* YSbTe (space group I4/mmm): GGA-PBEsol phonon-limited resistivity along the most conductive direction at 300 K 17.07 uOhm cm, resistivity anisotropy ρ$_{max}$/ρ$_{min}$ 9.59, electron-phonon resistivity at 77 K in the Ziman approximation 4.61 uOhm cm, phonon-limited temperature coefficient of resistivity α (300 K) 0.35 % per K, τ$_{Drude}$(300 K) 12.9 fs, PBEsol plasma energy 3.94 eV
* Zn2SnSiSb4 (space group I-4): r²SCAN mass density 5.39 g cm⁻³
* LaGe$_5$ (space group Immm): anisotropic Eliashberg theory in PBEsol T$_c$ obtained by solving the anisotropic Eliashberg equations 5.8 K; vs measured: superconducting temperature 7 K (by magnetic susceptibility and resistivity, on a powder)
* tetragonal bismuth titanate: HSE calculated smallest valence-to-conduction band separation at the same k-point 3.66 eV
* MgTiCl$_6$ (space group R3): r2SCAN+rVV10 E$_f$ -2.0 eV atom⁻¹
* SrLuCuTe$_3$ (space group Cmcm): r²SCAN high-frequency dielectric constant 8.12, min. optical phonon freq. (Γ point) 34 cm^-1, highest Γ-point phonon frequency including LO–TO splitting 165 cm^-1
* Y$_2$Cd$_{17}$ (space group R-3m), spin polarization neglected: r²SCAN E$_f$ -0.1 eV atom⁻¹
* Ba$_2$BiPaO$_6$ (space group P2$_1$/c): r²SCAN (remark: or more) average electron effective mass 50.00 m₀
* Na$_2$Ag$_3$Sb$_5$Te$_{10}$ (space group C2/m): r²SCAN calculated VBM–CBM gap 0.2 eV
* AgCaBr$_3$ (space group R-3c), temperature: 300: PET-OMAD, anharmonic (SCPH), at 300 K (on a structure that the potential relaxed and DFT didn't) V(300 K) from SCPH with an ML potential 30.20 Å³ per atom
* (NF$_3$)(BrF$_5$) (space group Cmc2$_1$): r2SCAN+D4 total magnetic moment per atom 0.0 μB per atom
* LuHfO$_3$F (space group P2$_1$): HSE calculated smallest valence-to-conduction band separation at the same k-point 5.93 eV
* LiMoO$_3$F (space group P2$_1$/m): HSE (remark: without LO-TO splitting) highest Γ-point phonon frequency 1055 cm^-1
* Zr2Si2SbTe (space group P4mm): r²SCAN E$_f$ -0.7 eV atom⁻¹
* CrB-type calcium monosilicide: anisotropic Eliashberg theory in PBEsol T$_c$ obtained by solving the anisotropic Eliashberg equations 0.0 K
* CaBi2Br2 (space group R-3m): HSE06 with spin-orbit coupling HSE06 band gap including spin–orbit coupling 0.56 eV, HSE06 topologically non-trivial gap 0.56 eV
* Hg$_3$Ge$_3$Si$_5$O$_{17}$ (space group P1), gap: HSE06: the Bethe-Salpeter equation (on r2SCAN's bands) lowest singlet exciton binding energy from the Bethe–Salpeter equation 0.828 eV, energy of the first bright exciton relative to the lowest singlet exciton 0.000 meV, E(first non-dark singlet) − E(S$_1$) 0.000 meV, total oscillator strength of the first bright excitonic transition 2.61 per nm³, oscillator strength of the first bright exciton along its strongest polarization direction 7.8 per nm³, exciton singlet–triplet splitting 541.7 meV
* Li2Be2AsP (space group P4/nmm), temperature: 300: Boltzmann equation in r2SCAN directionally averaged lattice thermal conductivity κ$_L$ at 300 K from the r2SCAN phonon BTE 6.90 W/mK
* Pb$_2$(CO$_3$)I$_2$ (space group P4/mbm): r2SCAN+rVV10 E$_f$ -1.2 eV atom⁻¹
* Rb$_3$Nb$_2$O$_6$ (space group I4/mmm): r²SCAN E$_f$ -2.4 eV atom⁻¹
* ThRu$_2$ (space group Fd-3m): r²SCAN width of the photon-energy range with indefinite permittivity 0.00 eV, CIE 1976 a,b chroma 2, CIELAB L* 81, a* value 1, b* component in CIE L*a*b* color space 1, smallest eigenvalue of the plasma frequency tensor 3.01 eV
* Li$_4$Pt$_4$BeB (space group P4/m): r²SCAN (remark: relaxed again into space group P4/m) intrinsic resistivity at 300 K 10 uOhm cm
* ZnBr$_3$Cl (space group C2/c): r2SCAN+rVV10 (remark: without LO-TO splitting) highest Γ-point phonon frequency 298 cm^-1
* HgAlS$_2$ (space group C2/m): a fit to the RPA's screening (on r2SCAN's bands) inverse screening radius 1.23 Å⁻¹